We ran WC on the (110) facet of orthorhombic ordered Ge0.5Si0.5O2 (#20) (film 5.0 angstroms in thickness) and found that its ionization potential is 8.49 eV. When the (11-20) surface of TlAlPAs (P3m1) (4.1 Å film) is calculated with PBE+D3, the ionization potential is 5.57 eV. We ran PBE on the (110) facet of tetragonal NNbO (#109) (film 5.6 angstroms in thickness) and found that its ionization potential is 6.38 eV. When the (11-20) facet of rhombohedral B2NP (#160) (film 7.2 angstroms in thickness) is calculated with PBEsol, the ionization potential is 5.06 eV. We ran r²SCAN on the (100) facet of tetragonal OSeZr (#129) (film 9.1 angstroms in thickness) and found that its ionization potential is 5.49 eV. When the (010) facet of orthorhombic Cd2HgSTe2 (#44) (film 6.7 angstroms in thickness) is calculated with LDA, the ionization potential is 5.34 eV. When a two-dimensional crystal of rhombohedral ordered InSe0.5S0.5 (#160) (4 ML) is calculated with RPBE+D3 (remark: doubtful), the ionization potential is 5.23 eV. In experiments on the (110) surface of AlSb (F-43m), the ionisation energy is 5.22 eV ((110) face). We ran r²SCAN on the (110) facet of AlSb (film 19.8 angstroms in thickness) and found that its ionization potential is 5.06 eV. When a two-dimensional crystal of monoclinic ordered W0.5Mo0.5S1.5Se0.5 (#8) (2 ML) is calculated with PBE0@PBE (remark: doubtful), the ionization potential is 6.19 eV. Experiment gives PbS (Fm-3m) an ionisation energy of 5 eV (photoemission threshold). We ran PBE on the (001) facet of rocksalt PbS (film 14.6 angstroms in thickness) and found that its ionization potential is 3.97 eV. We ran vdW-DF-cx on a two-dimensional crystal of trigonal In2S3 (#164) (2 ML) and found that its ionization potential is 6.81 eV. We ran PBEsol on a two-dimensional crystal of ordered GaSe0.625Te0.125S0.25 (remark: doubtful) and found that its ionization potential is 5.50 eV. When the (010) surface of SnSi2Ge3 (Imm2) (18.2 Å film, hydrogen-capped) is calculated with HSE06@PBE, the ionization potential is 4.44 eV. When the (11-20) facet of trigonal AsIn3Sb2 (#156) (film 4.5 angstroms in thickness) is calculated with PBE, the ionization potential is 4.92 eV. We ran LDA on the (110) facet of tetragonal ordered Rb0.5Na0.5F (#123) (film 7.9 angstroms in thickness) and found that its ionization potential is 5.78 eV. When a two-dimensional crystal of monoclinic Bi3I3Pt4Tl2 (#8) (2 ML) is calculated with r2SCAN+D3(BJ) (remark: doubtful), the ionization potential is 4.68 eV. When a two-dimensional crystal of Bi4Sb2Se9 is calculated with r²SCAN, the ionization potential is 5.78 eV. When the (010) surface of InGaN2 (Cm) (15.1 Å film) is calculated with LDA, the ionization potential is 5.88 eV. When the (11-20) facet of rhombohedral KS2Y (#166) (film 4.1 angstroms in thickness) is calculated with HSE06, the ionization potential is 5.96 eV. Experimentally, O2Si (amorphous) has an ionisation energy of 9.4 eV. We ran HSE06@PBE on the (010) facet of monoclinic O2Si (#9) (film 13.1 angstroms in thickness) and found that its ionization potential is 7.71 eV. In the lab, the (110) surface of CdTe (F-43m) shows an ionisation energy of 5.78 eV ((110) face, photothreshold). When the (110) facet of CdTe (film 6.9 angstroms in thickness) is calculated with HSE06@PBE, the ionization potential is 5.64 eV. When the (110) facet of chalcopyrite CuGaSe2 (film 8.0 angstroms in thickness) is calculated with HSEsol, the ionization potential is 5.97 eV. We ran PBE on the (100) surface of SbVO4 (I-4m2) (3.9 Å film) and found that its ionization potential is 6.78 eV. When the (10-10) facet of trigonal Pb6SeTe5 (#164) (film 3.9 angstroms in thickness) is calculated with HSE06@PBE, the ionization potential is 4.79 eV.